Computed values

Calculations on hexagonal CaAuAs (space group No. 187) with HSE06 (remark: doubtful: it includes the strain energy of another functional's geometry) yield a formation energy per atom of -0.90 eV per atom. Calculations on tetragonal ZrAu6Al (space group No. 123) with EAM (force field) (remark: doubtful: it relaxed to a cell whose proportions differ from the given one's by over 8%) yield a volume of 18.2 A^3/atom. With r2SCAN, we obtain for monoclinic Tl2Rb2TeSe (space group No. 15) (remark: doubtful: it includes the strain energy of another functional's geometry) a formation energy per atom of -0.74 eV per atom. With HSE06, we obtain for rhombohedral Zn6S5Te (space group No. 146) a computed direct band gap of 2.854 eV. Calculations on Mo3Sb (space group Pm-3n) with AM05 yield a computed bandgap of 0.00 eV. With HSE03, we obtain for orthorhombic MnAu2In (space group No. 47) a magnetic moment per atom of 0.00 μB/atom. In the lab, Sr5Mn5O13 (P4/m) shows a volume of 12.29 Å³/atom (293 K, diffraction). With PET-OMat-S (machine-learned potential), we obtain for tetragonal Sr5Mn5O13 (space group No. 83) (remark: not the ground state) a volume of 12.9 A^3/atom. Calculations on orthorhombic Ba2TlP2 (space group No. 36) with HSE06 (remark: doubtful) yield an electronic DOS in a window of about ±0.2 eV centered on the Fermi energy of 0.228 states/eV per atom. With optB88-vdW, we obtain for monoclinic Zn2Cd4Se3Te3 (space group No. 8) a computed bandgap of 0.50 eV. Calculations on triclinic SrMoW5S8 (space group No. 1) (external pressure of 15 GPa) with PBEsol yield a volume of 16.1 A^3/atom. With r2SCAN-L, we obtain for tetragonal Ca3ScAu4 (space group No. 123) (biaxial ε∥ = -4.5%, (001) plane) an electronic DOS in a window of about ±0.2 eV centered on the Fermi energy of 0.678 states/eV per atom. With r2SCAN, we obtain for rhombohedral CoCuSn6 (space group No. 148) a formation energy per atom of 0.19 eV per atom. With r2SCAN+rVV10, we obtain for rhombohedral graphite (carbon) (uniaxial strain ε = +1% along [0001]) a ΔE vs. the undeformed cell of 0.041 meV atom⁻¹ and a uniaxial stress (+ tensile, − compressive) of 0.396 GPa. As measured, NiTiO3 (R-3) has a volume of 10.11 Å³/atom (diffraction). With PET-OMat-S (machine-learned potential), we obtain for rhombohedral nickel titanate (space group No. 155) (ordered R32 structure with 75% unlike-atom pairs) a volume of 10.4 A^3/atom. Calculations on triclinic C12H18Cd2Cl4N6Te2 (space group No. 2) with PBEsol+D3 (remark: doubtful) yield a conduction-band effective mass of 4.80 m_e. In the lab, unstrained PbTe (Fm-3m) shows a volume of 33.90 Å³/atom (diffraction). Calculations on hexagonal lead telluride (space group No. 194) (uniaxial strain ε = -1% along [0001]) with PBEsol yield a volume of 33.9 A^3/atom.